When Ti2Ni4AlGa (space group P4/mmm, no. 123) is calculated with DFT-HSE06 (remark: doubtful: it relaxed to a cell whose proportions differ from the given one's by over 8%), the density of states within about 0.2 eV of the Fermi energy is 0.564 states/eV per atom.
We ran DFT-PBEsol on MgRuGa (space group Cmcm) and found that its density of states within about 0.2 eV of the Fermi energy is 0.464 states/eV per atom.
We ran DFT-PBEsol on ZrNbGe2 (space group P-6m2, no. 187) (pressurized to 5 GPa) and found that its density of states within about 0.2 eV of the Fermi energy is 0.528 states/eV per atom and its mean carrier speed at the Fermi energy is 5.123 10⁵ m/s.
We ran DFT-PBEsol on CrFe4Ni3 (space group C2, no. 5) (remark: doubtful) and found that its density of states within about 0.2 eV of the Fermi energy is 0.986 states/eV per atom, its spin polarization near the Fermi level is -31.37 % and its maximum local spin moment is 2.127 Bohr magnetons.
We ran DFT-r2SCAN on NbWCu2Rh2 (space group Imm2, no. 44) and found that its density of states within about 0.2 eV of the Fermi energy is 0.961 states/eV per atom.
We ran DFT-HSE06 on NbMoPtAl5 (space group Pmm2, no. 25) and found that its density of states within about 0.2 eV of the Fermi energy is 0.307 states/eV per atom.
When HfTiVTe6 (space group P3m1, no. 156) is calculated with rev-vdW-DF2, the density of states within about 0.2 eV of the Fermi energy is 0.564 states/eV per atom, the spin polarization near the Fermi level is 38.34 % and the maximum local spin moment is 1.341 Bohr magnetons.
When dinickel germanide (space group P63/mmc, no. 194) (+1.6% [11-20] uniaxial strain, lateral dimensions fixed) is calculated with v2-sregTM, the density of states within about 0.2 eV of the Fermi energy is 0.615 states/eV per atom.
When Co2Cu3Ni3 (space group Pm) is calculated with DFT-HSE06, the density of states within about 0.2 eV of the Fermi energy is 0.258 states/eV per atom, the spin polarization near the Fermi level is -15.04 % and the maximum local spin moment is 1.960 Bohr magnetons.
We ran DFT-r2SCAN on Ni2PtAl3 (space group P3m1) (+0.5% biaxial strain in the (10-10) plane) and found that its density of states within about 0.2 eV of the Fermi energy is 0.465 states/eV per atom, its strain-induced change in total energy is 0.495 meV/atom and its mean biaxial stress (tension positive) is 1.276 GPa.
When Fe2CoPt3 (space group P2/m) is calculated with DFT-r2SCAN, the density of states within about 0.2 eV of the Fermi energy is 0.605 states/eV per atom, the spin polarization near the Fermi level is -57.30 % and the maximum local spin moment is 3.336 Bohr magnetons.
We ran DFT-r2SCAN on Ba3Mg3In2Ga (space group P-62m, no. 189) (biaxial ε∥ = +2%, (11-20) plane) and found that its density of states within about 0.2 eV of the Fermi energy is 0.858 states/eV per atom, its strain-induced change in total energy is 3.265 meV/atom and its mean biaxial stress (tension positive) is 0.842 GPa.
When Cu3HgZn (space group C2/c) is calculated with DFT-PBEsol, the density of states within about 0.2 eV of the Fermi energy is 0.273 states/eV per atom.
When TiSe2 (space group P63mc) (-1% biaxial strain in the (0001) plane) is calculated with HSE06+D3(BJ), the density of states within about 0.2 eV of the Fermi energy is 0.161 states/eV per atom.
We ran rev-vdW-DF2 on ditantalum silicide (space group I4/mcm, no. 140) (+2.4% [110] uniaxial strain, lateral dimensions fixed) and found that its density of states within about 0.2 eV of the Fermi energy is 0.559 states/eV per atom.
When V5CoSi2 (space group P-4m2) is calculated with r2SCAN-L, the density of states within about 0.2 eV of the Fermi energy is 0.781 states/eV per atom.
When TiCr2S6 (space group C2/m) is calculated with DFT (LDA) (remark: doubtful: the run may have ended in a false, metastable or unconverged electronic or spin state), the density of states within about 0.2 eV of the Fermi energy is 1.422 states/eV per atom and the maximum local spin moment is 0.000 Bohr magnetons.
When TiMoReS6 (space group P3m1) (on the lattice of TiMoReSe6) is calculated with LAK (remark: doubtful), the density of states within about 0.2 eV of the Fermi energy is 0.351 states/eV per atom, the spin polarization near the Fermi level is 40.76 % and the maximum local spin moment is 0.645 Bohr magnetons.
We ran DFT-PBEsol on HfNb2MoC4 (space group C2/m, no. 12) (uniaxially strained by -0.75% along [001]) and found that its density of states within about 0.2 eV of the Fermi energy is 0.414 states/eV per atom, its strain-induced change in total energy is 0.866 meV/atom and its uniaxial stress (tension positive) is -3.277 GPa.
When CoNiAl2 (space group Pmma, no. 51) (under biaxial strain of +2% in the (010) plane, other dimensions fixed) is calculated with vdW-DF-cx, the density of states within about 0.2 eV of the Fermi energy is 0.546 states/eV per atom.
When ZrNb3C2P2 (space group P3m1, no. 156) is calculated with r2SCAN+rVV10+SOC, the density of states within about 0.2 eV of the Fermi energy is 0.245 states/eV per atom.
We ran LDA (VWN) on La4NiPt3Sn2 (space group Cm) (+2% biaxial strain in the (010) plane, other dimensions held) and found that its density of states within about 0.2 eV of the Fermi energy is 0.735 states/eV per atom.
Measurements on unstrained Co2B (I4/mcm) find an ordered moment of 0.764 μB (for Co, saturation magnetization). We ran DFT-HSE06 on dicobalt boride (space group I4/mcm, no. 140) (uniaxially strained by +1% along [110]) (remark: doubtful: the cells may differ in a second way, such as a distortion that only some of them made, so their differences needn't come from the stated change) and found that its density of states within about 0.2 eV of the Fermi energy is 0.173 states/eV per atom, its spin polarization near the Fermi level is 3.60 %, its maximum local spin moment is 1.698 Bohr magnetons, its strain-induced change in total energy is 0.407 meV/atom and its uniaxial stress (tension positive) is 3.503 GPa.
When Ni3Au2CuSn2 (space group Pm, no. 6) (uniaxially strained by +1.2% along [100]) is calculated with optPBE-vdW, the density of states within about 0.2 eV of the Fermi energy is 0.557 states/eV per atom.
When IrCo5Pt2 (space group Amm2, no. 38) is calculated with r2SCAN+rVV10, the density of states within about 0.2 eV of the Fermi energy is 0.523 states/eV per atom, the spin polarization near the Fermi level is -34.41 % and the maximum local spin moment is 2.107 Bohr magnetons.
When MgIn2 (space group I4/mmm) is calculated with DFT-PBEsol, the density of states within about 0.2 eV of the Fermi energy is 0.445 states/eV per atom and the mean carrier speed at the Fermi energy is 11.03 10⁵ m/s.
When InAlSe2 (space group P4/mmm) is calculated with DFT-PBEsol, the density of states within about 0.2 eV of the Fermi energy is 0.442 states/eV per atom and the mean carrier speed at the Fermi energy is 8.358 10⁵ m/s.
We ran DFT-PBEsol on Ti3Ga3Al2 (space group Pmmm, no. 47) and found that its density of states within about 0.2 eV of the Fermi energy is 0.543 states/eV per atom, its Hill shear modulus is 78.15 GPa, its Hill Young's modulus EH is 192.0 GPa, its Poisson's ratio νH in the Hill approximation is 0.228, its isotropic aggregate VP is 6.347 km/s and its polycrystalline shear wave velocity is 3.766 km/s.
We ran PBEsol+SOC on Hf2VPb (space group P4/mmm, no. 123) and found that its density of states within about 0.2 eV of the Fermi energy is 0.886 states/eV per atom.
We ran r2SCAN+rVV10 on CuNi2In (space group I-4m2, no. 119) and found that its density of states within about 0.2 eV of the Fermi energy is 0.556 states/eV per atom and its mean carrier speed at the Fermi energy is 5.142 10⁵ m/s.
We ran DFT-r2SCAN on MnV4Co2Pd (space group I4/mmm, no. 139) (same cell size and shape as MnFe4Co2Pd) (remark: doubtful) and found that its density of states within about 0.2 eV of the Fermi energy is 0.890 states/eV per atom, its spin polarization near the Fermi level is 60.06 % and its maximum local spin moment is 1.997 Bohr magnetons.
We ran HISS+SOC on NiPtGe2 (space group P21/m, no. 11) (same cell size and shape as CoNiGe2) and found that its density of states within about 0.2 eV of the Fermi energy is 0.172 states/eV per atom.